DFT results

## InNa (No. 221)
DFT-PBE results
DOS within ~0.4 eV of EF: 0.504 states/eV per atom

## B3 aluminum arsenide, (110) surface plane, 16.1 Å thick film
DFT-r2SCAN results
mean nearest-neighbour distance: 2.442 Å
slab thickness d between the centres of the outermost atoms: 14.48 Å
minimum interatomic distance: 2.416 Å

## chalcopyrite silver gallium diselenide, (110) surface plane, 6.3 Å thick film
DFT-PBEsol results
calculated smallest valence-to-conduction band gap at the same k-point: 1.375 eV
expt.: bulk AgGaSe2 (I-42d): band gap 1.83 eV (direct)

## CrNaN₂ (No. 122)
WC results
DOS within ~0.4 eV of EF: 0.358 states/eV per atom
spin polarisation near the Fermi level: 46.84 %
highest spin moment of any atom: 1.041 μB

## AlPtMo₆ (No. 200), Cu_Pt defect, substituted fraction x = 1/4
PET-OMat-S (machine-learned potential) results
substitution energy E_sub: 1.55 eV

## NbTaY₂O₈ (No. 3)
MACE-MPA-0 (machine-learned potential) results
G_VRH: 61.58 GPa
VRH Young's modulus: 160.8 GPa
ν (Hill average): 0.306

## molybdenum diarsenide (No. 139)
DFT-PBEsol results
average volume per atom: 15.8 A^3/atom
expt.: MoAs2 (C2): volume 16.77 Å³/atom (diffraction)

## GaInAs₂ (No. 156), (112̄0) surface plane, 4.2 Å thick film
PBE+D3(BJ) results
ionization potential (IP): 5.29 eV

## Ga₂AlInO₆ (No. 146)
MACE-MPA-0 (machine-learned potential) results
stiffness matrix element C44: 72.32 GPa
frequency of the highest optical mode at Γ in the computed cell: 644.2 cm⁻¹
E_mix (ref. InAl₃O₆ and InGa₃O₆, both R3): -0.270 meV/atom
ν (Hill average): 0.307
longitudinal sound velocity vl (polycrystalline): 7.013 km s⁻¹
polycrystalline shear wave velocity: 3.704 km s⁻¹

## Mg2Hg2TeSe3 (R3m), Br substituting for Se (site 2 of 3), 1 in 12
DFT-r2SCAN results
remark: doubtful: it includes the strain energy of another functional's geometry
substitution energy E_sub: -0.04 eV

## TiNaO₂ (No. 160)
DFT-PBEsol results
DOS within ~0.4 eV of EF: 0.458 states/eV per atom

## Ti₂Hf₂CN₃ (No. 166), (112̄0) surface plane, 6.3 Å thick film
DFT-r2SCAN results
remark: doubtful: it includes the strain energy of another functional's geometry
surface energy γ: 3.12 J m⁻²